Computed values

* Hg4 S1 Se1 Te2 (space group No. 8), at the lattice parameters of In4Te2SeS: vdW-DF theoretical band gap 0.43 eV
* In4PSb3 (space group Amm2): GGA-PBE theoretical band gap 0.00 eV
* Al1 As3 Ga3 Sb1 (space group No. 156): HSE theoretical band gap 0.38 eV
* C1 Hf3 N4 Zr2 (space group No. 160), biaxially strained by -1% in the (10-10) plane: GGA-PBEsol theoretical band gap 0.00 eV
* Al2 Ga1 In1 Se6 (space group No. 8): GGA-PBEsol theoretical band gap 0.71 eV
* GeSi3C3Sn (space group P3m1), +1% biaxial strain in the (0001) plane: GFN1-xTB (tight binding) theoretical band gap 0.00 eV
* MoSeTe, sheet: HSE theoretical band gap 1.92 eV
* N8 Si5 Zr1 (space group No. 216): WC theoretical band gap 3.14 eV
* Ag2 K1 P1 S4 (space group No. 121): r²SCAN+D3(BJ) theoretical band gap 1.71 eV [observed: optical gap = 2.92 eV (at an unstated temperature, from a Tauc plot)]
* Ga2 In1 P3 (space group No. 156): r²SCAN0 theoretical band gap 2.86 eV
* Ge1 Si2 (space group No. 119), -1% uniaxial deformation along [001]: GW (G0W0@PBE) theoretical band gap 0.88 eV
* Ag1 Cr1 P2 Se6 (space group No. 5): PBE0 theoretical band gap 2.04 eV